Within GGA-PBEsol, MnZnS2 in Cm (biaxially strained by -1% in the (010) plane) is found to have an a of 6.423 angstrom, a b-axis lattice constant of 3.849 angstrom, a lattice constant c of 6.603 angstrom, a density of 3.964 g/cm^3, an average nearest-neighbour interatomic distance of 2.296 angstrom and a shortest Zn nearest-neighbour distance of 2.305 angstrom.
Experiment gives BiFeO3 (R3c) a = 5.579, c = 13.872 Å (rhombohedral, ceramic, traces of Bi2Fe4O9, XRD Rietveld refinement) and a density of 8.37 g/cm³. R-phase bismuth ferrite was studied in GGA-PBEsol, where its a equals 5.544 angstrom, its lattice constant c equals 13.65 angstrom, its density equals 8.580 g/cm^3, its average nearest-neighbour interatomic distance equals 2.007 angstrom, its shortest Fe nearest-neighbour distance equals 1.934 angstrom and its longest center-to-vertex distance in the Fe coordination polyhedron equals 2.111 angstrom.
When LaZn (Pm-3m) is measured, a = 3.76 Å (B2). LaZn in Pm-3m was studied in GGA-PBEsol, where its a equals 3.689 angstrom, its density equals 6.755 g/cm^3 and its average nearest-neighbour interatomic distance equals 3.195 angstrom.
Within GGA-PBEsol, ordered NiSi0.75Ge0.25 in Pm is found to have an a of 5.181 angstrom, a b-axis lattice constant of 3.358 angstrom, a lattice constant c of 5.584 angstrom, a density of 6.693 g/cm^3, an average nearest-neighbour interatomic distance of 2.279 angstrom and a conventional unit cell angle β of 90.07 degrees.
Within GGA-PBEsol, PtPdSi2 in P21/m is found to have an a of 5.545 angstrom, a b-axis lattice constant of 3.551 angstrom, a lattice constant c of 5.984 angstrom, a density of 10.08 g/cm^3, an average nearest-neighbour interatomic distance of 2.426 angstrom and a conventional unit cell angle β of 90.14 degrees.
Mo3CrN4 in P-3m1 was studied in GGA-PBEsol, where its a equals 2.798 angstrom, its lattice constant c equals 11.00 angstrom, its density equals 8.814 g/cm^3, its average nearest-neighbour interatomic distance equals 2.106 angstrom, its shortest N nearest-neighbour distance equals 2.029 angstrom and its longest center-to-vertex distance in the N coordination polyhedron equals 2.155 angstrom.
Within PBE+D3(BJ), VSnS3Se in P3m1 (-3.6% strain applied along the [1-100] axis) is found to have an a of 3.433 angstrom, a lattice constant c of 11.61 angstrom, a density of 4.714 g/cm^3, an average nearest-neighbour interatomic distance of 2.468 angstrom, a shortest Se nearest-neighbour distance of 2.652 angstrom and a longest center-to-vertex distance in the Se coordination polyhedron of 2.654 angstrom.
In experiments on unstrained Na3Sb (Na3As type, P63/mmc), a = 5.355, c = 9.496 Å. In experiments on unstrained Na3Sb (hexagonal, P63/mmc), the density is 2.67 g/cm³ (calculated density). Within GGA-PBEsol, hexagonal sodium antimonide in P63/mmc (biaxially strained by +0.8% in the (0001) plane) is found to have an a of 5.358 angstrom, a lattice constant c of 9.441 angstrom, a density of 2.698 g/cm^3, an average nearest-neighbour interatomic distance of 3.115 angstrom, a shortest Sb nearest-neighbour distance of 3.094 angstrom and a longest center-to-vertex distance in the Sb coordination polyhedron of 3.475 angstrom.
Ce2YScO6 in P3m1 (at a pressure of 4 GPa) was studied in GGA-PBEsol, where its a equals 3.658 angstrom, its lattice constant c equals 11.33 angstrom, its density equals 6.449 g/cm^3, its average nearest-neighbour interatomic distance equals 2.218 angstrom, its shortest O nearest-neighbour distance equals 2.012 angstrom and its longest center-to-vertex distance in the O coordination polyhedron equals 3.001 angstrom.
Within GGA-PBE, HfZr2NbO8 in Pmm2 is found to have an a of 3.601 angstrom, a b-axis lattice constant of 3.601 angstrom, a lattice constant c of 10.44 angstrom, a density of 7.139 g/cm^3, an average nearest-neighbour interatomic distance of 2.066 angstrom and a shortest Hf nearest-neighbour distance of 2.067 angstrom.
Within GGA-PBE, ordered CaMg0.5Zn1.5O3 in R3 (biaxially strained by -1% in the (0001) plane) is found to have an a of 5.951 angstrom, a lattice constant c of 16.20 angstrom, a density of 3.975 g/cm^3, an average nearest-neighbour interatomic distance of 2.021 angstrom, a shortest Ca nearest-neighbour distance of 2.176 angstrom and a longest center-to-vertex distance in the Ca coordination polyhedron of 2.514 angstrom.
BeZn3S4 in R3m was studied in GGA-PBEsol, where its a equals 3.701 angstrom, its lattice constant c equals 36.38 angstrom, its density equals 3.849 g/cm^3 and its average nearest-neighbour interatomic distance equals 2.233 angstrom.
Within GGA-PBE, TaTiO4 in Cmmm (biaxially strained by +0.75% in the (100) plane) is found to have an a of 6.659 angstrom, a b-axis lattice constant of 6.865 angstrom, a lattice constant c of 3.045 angstrom, a density of 6.986 g/cm^3, an average nearest-neighbour interatomic distance of 2.021 angstrom and a shortest Ta nearest-neighbour distance of 2.011 angstrom.
In the lab, unstrained TiSb (NiAs type, P63/mmc) shows a = 4.07, c = 6.306 Å. NiAs-type titanium monoantimonide in P63/mmc (+2% strain applied along the [0001] axis) was studied in GGA-PBEsol, where its a equals 3.945 angstrom, its lattice constant c equals 6.335 angstrom, its density equals 6.599 g/cm^3, its average nearest-neighbour interatomic distance equals 2.774 angstrom, its shortest Sb nearest-neighbour distance equals 2.774 angstrom and its longest center-to-vertex distance in the Sb coordination polyhedron equals 2.774 angstrom.
Experimentally, Y2Co7B3 (P6/mmm) has a = 5.036 Å (298 K). Within GGA-PBE, Y2Co7B3 in P6/mmm is found to have an a of 5.026 angstrom and a lattice constant c of 12.73 angstrom.
Within GGA-PBE, WCrO4 in Cmmm (+0.5% strain applied along the [001] axis) is found to have an a of 6.559 angstrom, a b-axis lattice constant of 6.790 angstrom, a lattice constant c of 2.894 angstrom, a density of 7.724 g/cm^3, an average nearest-neighbour interatomic distance of 1.958 angstrom and a shortest O nearest-neighbour distance of 1.929 angstrom.
As measured, Ba2N (R-3m) has a = 4.029, c = 22.425 Å (293 K, diffraction). Within GGA-PBE, dibarium nitride (Ba2N) in R-3m is found to have an a of 4.024 angstrom, a lattice constant c of 22.73 angstrom, a density of 4.511 g/cm^3, an average nearest-neighbour interatomic distance of 2.760 angstrom, a shortest Ba nearest-neighbour distance of 2.760 angstrom and a longest center-to-vertex distance in the Ba coordination polyhedron of 2.760 angstrom.
ordered Al0.75In0.25P0.5As0.5 in Fmm2 was studied in GGA-PBE, where its a equals 8.082 angstrom, its b-axis lattice constant equals 8.108 angstrom, its lattice constant c equals 11.44 angstrom, its density equals 3.613 g/cm^3 and its average nearest-neighbour interatomic distance equals 2.439 angstrom.
CuAuTe in Cmcm was studied in GGA-PBEsol, where its a equals 4.346 angstrom, its density equals 9.979 g/cm^3 and its average nearest-neighbour interatomic distance equals 2.574 angstrom.
In the lab, SrNbO3 (cubic perovskite, Pm-3m) at ambient pressure shows a = 4.023 Å. Within r²SCAN, SrNbO3 in Pm-3m (at a pressure of 20 GPa) is found to have an a of 3.922 angstrom, a density of 6.289 g/cm^3, an average nearest-neighbour interatomic distance of 2.124 angstrom and a mean distance between the niobium site and the 6 closest atoms of 1.961 angstrom.
In the lab, unstrained HgS (phase not stated) shows a density of 8.1 g/cm³ (given as specific gravity). mercury sulfide (HgS) in P63mc (biaxially strained by +0.75% in the (0001) plane) was studied in GGA-PBEsol, where its a equals 4.196 angstrom, its lattice constant c equals 13.50 angstrom, its density equals 7.504 g/cm^3, its average nearest-neighbour interatomic distance equals 2.555 angstrom, its shortest Hg nearest-neighbour distance equals 2.555 angstrom and its longest center-to-vertex distance in the Hg coordination polyhedron equals 2.565 angstrom.
TiMoCo6 in P-6m2 was studied in GGA-PBE, where its a equals 5.082 angstrom, its lattice constant c equals 4.086 angstrom, its density equals 9.037 g/cm^3 and its average nearest-neighbour interatomic distance equals 2.469 angstrom.
Within GGA-PBE, LaBiAl2O6 in I-42m (biaxially strained by +0.75% in the (001) plane) is found to have an a of 5.411 angstrom, a lattice constant c of 7.635 angstrom, a density of 7.397 g/cm^3, an average nearest-neighbour interatomic distance of 2.038 angstrom, a shortest Bi nearest-neighbour distance of 2.475 angstrom and a longest center-to-vertex distance in the Bi coordination polyhedron of 2.945 angstrom.
Within GGA-PBE, Ru2Co2PtAl5 in P4mm (-1.2% strain applied along the [001] axis) is found to have an a of 2.996 angstrom, a lattice constant c of 14.46 angstrom, a density of 8.318 g/cm^3, an average nearest-neighbour interatomic distance of 2.536 angstrom, a shortest Pt nearest-neighbour distance of 2.635 angstrom and a longest center-to-vertex distance in the Pt coordination polyhedron of 3.015 angstrom.
In the lab, LaFeSi (P4/nmm) shows a = 4.11, c = 7.16 Å (tetragonal layered 111-type, powder X-ray diffraction). LaFeSi in P4/nmm was studied in GGA-PBEsol, where its a equals 4.046 angstrom, its lattice constant c equals 7.021 angstrom, its density equals 6.439 g/cm^3, its average nearest-neighbour interatomic distance equals 2.530 angstrom, its shortest Si nearest-neighbour distance equals 2.303 angstrom and its longest center-to-vertex distance in the Si coordination polyhedron equals 2.303 angstrom.
PbSn4Se5 in I4/mmm was studied in GGA-PBEsol, where its a equals 4.226 angstrom, its lattice constant c equals 29.90 angstrom, its density equals 6.697 g/cm^3, its average nearest-neighbour interatomic distance equals 2.964 angstrom, its shortest Sn nearest-neighbour distance equals 2.949 angstrom and its longest center-to-vertex distance in the Sn coordination polyhedron equals 3.005 angstrom.
In the lab, unstrained SrRuO3 (orthorhombic, Pnma) shows a density of 6.484 g/cm³. tetragonal SRO in I4/mcm (biaxially strained by -1.6% in the (001) plane) was studied in GGA-PBE, where its a equals 5.473 angstrom, its lattice constant c equals 8.145 angstrom, its density equals 6.444 g/cm^3, its average nearest-neighbour interatomic distance equals 2.103 angstrom, its shortest O nearest-neighbour distance equals 1.975 angstrom and its longest center-to-vertex distance in the O coordination polyhedron equals 2.036 angstrom.
Ga4Al2P3Sb3 in P-4m2 (+1.2% strain applied along the [110] axis) was studied in GGA-PBE, where its a equals 4.159 angstrom, its lattice constant c equals 17.54 angstrom, its density equals 4.330 g/cm^3, its average nearest-neighbour interatomic distance equals 2.498 angstrom, its shortest Al nearest-neighbour distance equals 2.444 angstrom and its longest center-to-vertex distance in the Al coordination polyhedron equals 2.641 angstrom.
Within PBE+U, Ruddlesden-Popper Sr3Fe2O6 in I4/mmm is found to have an a of 3.938 angstrom and a lattice constant c of 20.22 angstrom.
Within r²SCAN, ordered Ta0.125Nb0.875N in Pmm2 (+1.5% strain applied along the [010] axis) is found to have an a of 2.960 angstrom, a b-axis lattice constant of 5.675 angstrom, a lattice constant c of 10.24 angstrom, a density of 9.103 g/cm^3, an average nearest-neighbour interatomic distance of 2.216 angstrom and a shortest Ta nearest-neighbour distance of 2.204 angstrom.
Within GGA-PBEsol, GaInO3 in C2/m (at 6 GPa) is found to have an a of 11.06 angstrom, a b-axis lattice constant of 3.111 angstrom, a lattice constant c of 6.650 angstrom, a density of 6.928 g/cm^3, an average nearest-neighbour interatomic distance of 1.955 angstrom and a shortest In nearest-neighbour distance of 2.048 angstrom.
Pr5Fe2Ga3 in Cmcm was studied in GGA-PBE, where its a equals 14.16 angstrom, its b-axis lattice constant equals 6.745 angstrom and its lattice constant c equals 10.39 angstrom.